C28H16N2 (space group C2/c), pressure: 3 GPa by DD-RSH-CAM -> calculated band gap 2.85 eV
KMg4PAs2 (space group P4/mmm), pressure: 4 GPa by RS-DDH -> calculated band gap 1.60 eV
In (space group I4/mmm), +2% uniaxial strain along [001] by hybrid DFT (HSE06) -> calculated band gap 0.00 eV; vs experimental value: unstrained In (I4/mmm): band gap = 0 eV (a metal, no gap)
ScPt2Ge (space group Cmcm) by WC -> calculated band gap 0.00 eV
ordered Ga0.8Al0.2As0.6Sb0.4 (space group Imm2), (100) plane strained biaxially by +1.5% by rSCAN -> calculated band gap 0.31 eV
Ta3AgAu (space group Fmm2), atomic ordering with I4mm symmetry by hybrid DFT (HSE06) -> calculated band gap 0.00 eV
MgCoGe (space group P4/nmm) by WC -> calculated band gap 0.00 eV
RhNiAl (space group P3m1) by PBEsol+SOC -> calculated band gap 0.00 eV
ordered Ga0.5Al0.5P0.25As0.75 (space group P3m1) by hybrid DFT (HSE06) -> calculated band gap 1.91 eV
YbCo2Ga2 (space group I4/mmm), (001) plane strained biaxially by -1% by hybrid DFT (HSE06) -> calculated band gap 0.00 eV
SrW2O6 (space group C2/m) by r2SCAN-L -> calculated band gap 1.47 eV
Pt3Ni3Ge4 (space group Cm), pressure: 10 GPa by AM05 -> calculated band gap 0.00 eV
ZrMoS2Te2 (space group P-6m2) by DFT (LDA) -> calculated band gap 0.00 eV
AgCuHgGeTe4 (space group Ama2) by hybrid DFT (HSE06) -> calculated band gap 0.00 eV
Au3Ge (space group I4/mcm), pressure: 9 GPa by DFT (PBEsol) -> calculated band gap 0.00 eV
ordered InBr0.8I0.2 (space group C2/m) by DD-r2SCANH -> calculated band gap 2.10 eV
Rb3AlF6 (space group I4/mmm), on the lattice of Cs3AlF6 by evGW0@PBEsol -> calculated band gap 9.25 eV
TiRh4Zn2Ge (space group P4/mmm), P4/mmm order with 67% unlike pairs by HISS -> calculated band gap 0.00 eV
Ba6SSe3Te2 (space group C2/m), -0.8% biaxial strain in the (100) plane by DFT (PBEsol) -> calculated band gap 1.48 eV
C5H8F4N2O (space group C2/c), under biaxial strain of +1.5% in the (001) plane, other dimensions fixed by HSE06+D3(BJ) -> calculated band gap 6.43 eV
C20H14N2S6 (space group P2_1/c), pressure: 1.5 GPa by HLE17 -> calculated band gap 0.93 eV
C13H6F3I2N (space group P2_12_12_1), pressure: 2 GPa by HSE06+D3 -> calculated band gap 2.93 eV
chalcopyrite zinc tin antimonide, uniaxial ε_[100] = +3%, ε⊥ = 0 by DFT (LDA) -> calculated band gap 0.00 eV; vs experimental value: unstrained ZnSnSb2 (chalcopyrite, I-42d): band gap = 0.4 eV (298 K)
Ru3Pt (space group Imm2), +1.5% shear strain between [100] and [010] by hybrid DFT (HSE06) -> calculated band gap 0.00 eV
ordered Li2ScAlSe1.5S2.5 (space group P1) by ωB97X -> calculated band gap 8.41 eV
Rh3Ni5 (space group I-4m2) by hybrid DFT (HSE06) -> calculated band gap 0.00 eV
B2PN (space group Pm) by B3PW91 -> calculated band gap 2.70 eV
KScTe4 (space group P4/nbm) by LDA+U -> calculated band gap 0.00 eV
SrMg2Li6 (space group Immm) by hybrid DFT (HSE06) -> calculated band gap 0.00 eV
K3AuGe4 (space group Pmmn) by hybrid DFT (HSE06) -> calculated band gap 1.29 eV
LaY4LuO9 (space group Cm) by hybrid DFT (HSE06) -> calculated band gap 5.42 eV
Co3PdNi4 (space group Cm) by hybrid DFT (HSE06) -> calculated band gap 0.00 eV